CoCu in P-6m2 (-2.4% biaxial strain in the (11-20) plane) was studied in PBEsol, where its volume equals 11 Å³ per atom.
Na2PbO2 (sodium plumbite) in P212121, no. 19 was studied in PBEsol (remark: without LO-TO splitting), where its highest zone-center phonon equals 529 cm⁻¹.
Rb3MnNi2F9 in P63/mmc, no. 194 was studied in r²SCAN, where its magnetic moment equals 0.0 μB per atom.
GeZrO4 in Cmmm, no. 65 (uniaxial strain ε = +2% along [010]) was studied in PBEsol, where its volume equals 11 Å³ per atom. Experiment gives unstrained GeZrO4 (I41/a) a volume of 10.41 Å³/atom (diffraction).
SiPSe3 in P21/c, no. 14 was studied in PBE, where its volume equals 27 Å³ per atom.
Within PET-OMat-S (machine-learned potential), Pt3IrAl4 in R3 is found to have a volume of 15 Å³ per atom.
OsSb2 in Pnnm was studied in GW (G0W0@PBE), where its computed band gap equals 0.8 eV. Measurements on it find a band gap of 0.21 eV (powder, 298 K, diffuse reflectance).
Within PBEsol, Pt3Cd3Sn2 in Pm, no. 6 (uniaxial strain ε = +2% along [001]) is found to have a volume of 19 Å³ per atom.
Nb3TiO8 in P2/m, no. 10 (uniaxial strain ε = +1.5% along [001]) was studied in PBEsol, where its lattice constant a equals 4.774 Å, its lattice constant b equals 2.912 Å, its lattice constant c equals 9.779 Å, its density equals 5.553 g/cm³, its mean distance to the nearest neighbour equals 1.993 Å and its shortest distance from Nb to its first shell of neighbours equals 2.009 Å.
Fe5Cu4Pt in P4/mmm, no. 123 was studied in PBEsol, where its density of states within about 0.2 eV of the Fermi level equals 0.788 states/eV per atom, its spin polarisation near the Fermi level equals -57.59 % and its largest spin moment on one atom equals 2.613 μB.
SnTe (stannous telluride) in Cmcm, no. 63 was studied in rev-vdW-DF2, where its formation energy equals -0.3 eV per atom. When SnTe (cubic, Fm-3m) is measured, the formation enthalpy is -61 kJ/mol.
Sr2Y2CP2 in P-6m2 (+1.5% uniaxial strain along [1-100]) was studied in PET-MAD-S 1.6 (machine-learned potential), where its energy relative to the unstrained cell equals 1.336 meV/atom and its uniaxial stress, positive in tension equals 1.047 GPa.
Within PBE+D3(BJ), NaGaSeTe in R3m, no. 160 is found to have a density of 4.571 g/cm³, a mean distance to the nearest neighbour of 2.748 Å, a lattice constant a of 3.658 Å, a lattice constant c of 28.15 Å and a mean distance from the Na site to its 4 nearest neighbours of 3.073 Å.
Within PBEsol, YSc3GaN5 in R3m, no. 160 (cell parameters taken from YSc3InN5) is found to have a mean distance to the nearest neighbour of 2.279 Å and a mean distance from the Ga site to its 6 nearest neighbours of 2.233 Å.
In2SSe2 in P-3m1 was studied in r2SCAN+D3(BJ), where its lattice constant a equals 3.905 Å, its lattice constant c equals 9.407 Å, its density equals 5.610 g/cm³, its mean distance to the nearest neighbour equals 2.672 Å, its shortest distance from In to its first shell of neighbours equals 2.626 Å and its longest distance from In to its first shell of neighbours equals 2.859 Å.
hexagonal diamond elemental tin (-3% (11-20) biaxial strain, out-of-plane dimension fixed) was studied in GFN1-xTB (tight binding) (remark: without LO-TO splitting), where its highest zone-center phonon equals 240 cm⁻¹. In experiments on unstrained Sn (beta-Sn, body-centred tetragonal, I41/amd), the highest zone-centre phonon is 125.1 cm⁻¹ (300 K, Raman scattering).
GeSi2N4 in R3m, no. 160 (pressure: 5 GPa) was studied in CHGNet 0.3.0 (machine-learned potential), where its volume equals 9 Å³ per atom.
Within r²SCAN, Zn2Cd4SeTe5 in Pmm2, no. 25 is found to have a lattice constant a of 4.472 Å, a lattice constant b of 4.474 Å, a lattice constant c of 19.10 Å, a density of 5.637 g/cm³, a mean distance to the nearest neighbour of 2.710 Å and a shortest distance from Cd to its first shell of neighbours of 2.681 Å.
Hf2ZrSe6 in P-31m, no. 162 (pressure: 6 GPa) was studied in PET-MAD-S 1.6+D3(BJ) (machine-learned potential), where its lowest optical phonon at the zone centre (negative if imaginary) equals 62.83 cm⁻¹.
Ba3EuSi8 in Cmmm, no. 65 was studied in PBEsol, where its formation energy equals -0.4 eV per atom.
Within PBEsol, BaZrO3 (barium zirconium oxide) in I4/mcm, no. 140 (uniaxial strain ε = -1% along [001]) (remark: doubtful) is found to have a hole mass (harmonic mean over directions) of 1.299 m_e.
hexagonal caesium magnesium chloride (-4.5% biaxial strain parallel to (0001)) was studied in revTPSS, where its computed band gap equals 5.8 eV. Experiment gives unstrained CsMgCl3 (P63/mmc) a band gap of 8.5 eV.
Within PET-MAD-S 1.6 (machine-learned potential), hcp aluminium in P63/mmc, no. 194 is found to have an elastic constant C44 of 17.25 GPa, a Poisson's ratio (Hill average) of 0.343, a longitudinal speed of sound in a polycrystal of 6.715 km/s, a transverse speed of sound in a polycrystal of 3.281 km/s and an elastic Debye temperature of 435.4 K. When Al (Fm-3m) is measured, the Poisson's ratio is 0.35 (refined aluminium) and the longitudinal speed of sound is 6374 m/s (isotropic, derived from tabulated elastic moduli). When Al (fcc, Fm-3m) is measured, the Debye temperature is 394 K. When Al (phase not stated) is measured, the transverse speed of sound is 3040 m/s (polycrystal, 293 K, isotropic, unbounded solid).
GaAlO3 in R3, no. 146 was studied in PBE0@PBE, where its computed band gap equals 6.4 eV. Experiment gives GaAlO3 (alloy, R-3c) a band gap of 6.45 eV (film, XPS energy-loss onset).
Within PBEsol, RbKMg2F6 in Fm-3m, no. 225 (remark: doubtful) is found to have a hole mass (harmonic mean over directions) of 2.461 m_e.
GaIn2BN4 in Pmm2, no. 25 was studied in rev-vdW-DF2 (remark: doubtful: the gap is so narrow that the bands may be crossed or inverted), where its computed smallest direct gap equals 0.094 eV.
A two-dimensional (2D) nanosheet of InS (indium(II) sulfide) (cell parameters taken from InSe) was studied in LDA (VWN), where its computed smallest direct gap equals 1.936 eV.
CSiO4 in R-3m, no. 166 was studied in PBE, where its formation energy equals -1.6 eV per atom.
Within PBE, ordered Hf0.75Zr0.25O2 in P-43m, no. 215 is found to have a static dielectric constant of 38.
Within PBE, Ag6InSi in P4/mmm, no. 123 (+0.5% biaxial strain parallel to (001)) is found to have a volume of 18 Å³ per atom.
ZrWO5 in Pmn21, no. 31 was studied in vdW-DF-cx, where its hole mass (harmonic mean over directions) equals 2.626 m_e.
RbCuCoF5 in Imma, no. 74 was studied in PBE+U, where its formation energy equals -2.4 eV per atom.